## Bi2FeAlO6 [R-3], -1% biaxial strain in the (0001) plane
HSE06 results
total magnetic moment per atom: 0.5 μ_B/atom

## Hf2ZrTiS8, 2D form
PBE results
electron affinity (EA): 5.6 eV

## monoclinic BiSb3SeTe5 [#8], ε_biax = -4.5% in the (100) plane
PBE+D3(BJ) results
distance from Bi to its farthest first-shell neighbor: 3.115 Å
lattice strain Δd/d_0 of the (100) planes: 4.853 %

## monoclinic Ti5MoN6 [#12], uniaxially strained by -2.4% along [001]
r²SCAN results
unit cell dimension a: 9.571 Å
b-axis lattice constant: 4.265 Å
unit-cell parameter c: 5.876 Å
crystal density: 6.102 g/cm^3
avg. NN distance r_NN: 2.088 Å
shortest Mo–neighbor distance in the first coordination shell: 2.132 Å

## tetragonal Fe4Pt5Ni7 [#115]
PBEsol results
mean atomic volume: 12 Å³ per atom

## brookite titanium dioxide [#61]
Buckingham (force field) results
mean atomic volume: 11 Å³ per atom
experimental value: volume 10.72 Å³/atom (diffraction)

## trigonal Sn3Ge2C [#156]
optB88-vdW results
average DOS within approximately ±0.2 eV of the Fermi level: 0.299 states/eV per atom

## hexagonal Co4InBi [#187]
r²SCAN results
crystal density: 10.42 g/cm^3
avg. NN distance r_NN: 2.465 Å
unit cell dimension a: 4.393 Å
unit-cell parameter c: 5.335 Å
mean first-shell distance at the Co site: 2.797 Å